DFT results

Formula & Symmetry & System & Theory & Remark & Volume [Å³/atom] & experiment \\
\hline
CoPdSi$_{4}$ & R$\bar{3}$m, rhombohedral & - & PBEsol & - & 14.0 & - \\
β-silicon nitride & - & started as P63/m & SevenNet-l3i5 (machine-learned potential) & - & 10.6 & volume 10.40 Å³/atom (295 K, diffraction) \\
delafossite cuprous chromite & - & at 6 GPa & rigid-ion Morse (force field) & doubtful: it relaxed to a cell whose proportions differ from the given one's by over 8% & 11.6 & CuCrO2 (R-3m) at ambient pressure: volume 10.91 Å³/atom (diffraction) \\
HfSnO$_{4}$ & Pmn2$_{1}$, orthorhombic & at 20 GPa & PBE & - & 11.5 & - \\
cubic sodium tetraselenophosphate & I$\bar{4}$3m, cubic & - & LDA & - & 22.6 & - \\
CoNi & P4/mmm, tetragonal & +0.75% biaxial strain in the (001) plane & EAM (force field) & - & 11.4 & - \\
KMo3Se3 & P63/m & - & LDA & - & 21.3 & - \\
V3Sb2 & R-3m & +2% biaxial strain in the (0001) plane & PBE & - & 18.6 & - \\
SrZrGaSb & Amm2, orthorhombic & +2% uniaxial strain along [100] & PBE & doubtful & 26.5 & - \\
ScIn2AlN4 & Fmmm & - & PBE & - & 11.6 & - \\
ordered Mg$_{0.4}$Zn$_{0.6}$O & R$\bar{3}$m, rhombohedral & at 3 GPa & LDA & - & 9.1 & - \\
AlSi$_{2}$NbO$_{8}$ & I$\bar{4}$m2, tetragonal & - & MACE-MPA-0 (machine-learned potential) & - & 10.1 & - \\
M'-yttrium tantalate & P2/c, monoclinic & -0.75% biaxial strain in the (001) plane & LDA & - & 11.6 & unstrained YTaO4 (P2/c): volume 12.25 Å³/atom (diffraction) \\
BiTaC2 & R3m & - & PET-OMat-S+D3(BJ) (machine-learned potential) & - & 18.3 & - \\
ZrTi$_{2}$N$_{3}$ & I4/mmm, tetragonal & -1% biaxial strain in the (001) plane & PBE & - & 10.4 & - \\
Hf$_{2}$Ta$_{3}$O$_{10}$ & C2/m, monoclinic & - & MACE-MPA-0 (machine-learned potential) & - & 10.6 & - \\
Zr$_{2}$CN & P4/mmm, tetragonal & - & r²SCAN & - & 12.6 & - \\
Pb4C3Ge & R3m & - & LDA & - & 19.8 & - \\
Co$_{3}$Cu & P$\bar{6}$m2, hexagonal & - & SevenNet-0 (machine-learned potential) & - & 11.1 & - \\
In$_{6}$P$_{5}$As & C222, orthorhombic & +2% biaxial strain in the (001) plane & PBEsol & - & 26.2 & - \\
2H-silicon carbide & P6$_{3}$mc, hexagonal & +1.5% biaxial strain in the (0001) plane & PBE+D3(BJ) & - & 10.5 & unstrained SiC (P63mc): volume 10.34 Å³/atom (diffraction) \\
GeHfO$_{4}$ & Cmmm, orthorhombic & -0.8% uniaxial strain along [001] & PBE & - & 11.3 & unstrained GeHfO4 (I41/a): volume 10.34 Å³/atom (diffraction) \\
ordered Mg$_{0.2}$Zn$_{0.8}$O & R$\bar{3}$m, rhombohedral & -1.5% biaxial strain in the (0001) plane & rigid-ion Morse (force field) & - & 9.0 & - \\
InAlAsBi & Pm, monoclinic & - & r²SCAN & - & 30.1 & - \\
Ni4ZnPb & P-6m2 & - & PBE & - & 13.6 & - \\
ordered Sn$_{1.5}$Ge$_{1.5}$N$_{4}$ & Pm, monoclinic & - & PET-OMat-S (machine-learned potential) & doubtful: the cell isn't fully relaxed & 14.6 & - \\
PbTiO3 & I4/mcm & at 8 GPa & PET-OMAD-S (machine-learned potential) & - & 11.6 & PbTiO3 (P4mm) at ambient pressure: volume 12.68 Å³/atom (298 K, diffraction) \\
MoSeTe & P$\bar{6}$m2, hexagonal & +1.2% biaxial strain in the (0001) plane & LDA & - & 21.8 & - \\
Pb3SSe2 & Immm & - & r²SCAN & - & 28.5 & - \\
PbSi$_{3}$C$_{2}$Ge$_{2}$ & Cmm2, orthorhombic & - & PBE & - & 17.4 & - \\
CuC$_{5}$N$_{3}$H$_{4}$S & P2$_{1}$, monoclinic & - & r²SCAN+rVV10 & - & 11.1 & volume 12.08 Å³/atom (293 K, diffraction) \\
lithium tantalate (LiTaO$_{3}$) & Cmcm, orthorhombic & -2% biaxial strain in the (100) plane & PET-OMAD-S (machine-learned potential) & - & 13.5 & unstrained LiTaO3 (R3c): volume 10.56 Å³/atom (diffraction) \\